DFT results

compound & space group & case & theory & remark & average volume per atom [Å³ per atom] & expt. \\
\hline
beta-silicon nitride & - & - & DFT-HSE06 & - & 10.4 & volume = 10.39 Å³/atom (200 K, diffraction) \\
hexagonal vanadium ditelluride & P6$_{3}$mc, no. 186 & - & HSE06+D3(BJ) & doubtful & 24.1 & VTe2 (C2/m): volume = 24.47 Å³/atom (diffraction) \\
monoclinic SnThK$_{2}$S$_{4}$ & P2/m, no. 10 & - & rev-vdW-DF2 & - & 27.7 & - \\
clausthalite (lead selenide) & - & - & HSEsol & - & 28.3 & volume = 28.45 Å³/atom (120 K, diffraction) \\
hexagonal Al$_{5}$C$_{3}$N & P6$_{3}$mc, no. 186 & under biaxial strain of +1% in the (0001) plane & DFT-PBEsol & - & 11.5 & unstrained Al5C3N (P63mc): volume = 11.22 Å³/atom (diffraction) \\
A-type lanthanum oxide & - & -3% uniaxial strain parallel to [11-20] & PET-OMAD-S (machine-learned potential) & doubtful: it relaxed to a cell whose proportions differ from the given one's by over 8% & 15.7 & unstrained La2O3 (Ia-3): volume = 18.62 Å³/atom (diffraction) \\
monoclinic Sn$_{2}$ZrS$_{2}$Se$_{4}$ & C2/m, no. 12 & P = 1 GPa & r²SCAN+D3(BJ) & - & 24.4 & - \\
orthorhombic IrTi & Pnma, no. 62 & - & optB88-vdW & - & 15.4 & IrTi (P4/mmm): volume = 15.21 Å³/atom (diffraction) \\
triclinic AuIn$_{2}$LaO$_{6}$ & P-1, no. 2 & - & DFT-HSE06 & - & 13.8 & - \\
rhombohedral cadmium telluride & R3m, no. 160 & - & PBEsol+D3(BJ) & - & 33.5 & CdTe (F-43m): volume = 34.01 Å³/atom (diffraction) \\
monoclinic strontium disulfide & C2/c, no. 15 & - & PET-MAD-S 1.6 (machine-learned potential) & - & 25.8 & - \\
tetragonal CuNiCaSi$_{2}$ & I-4m2, no. 119 & - & MS-B86bl & - & 15.7 & - \\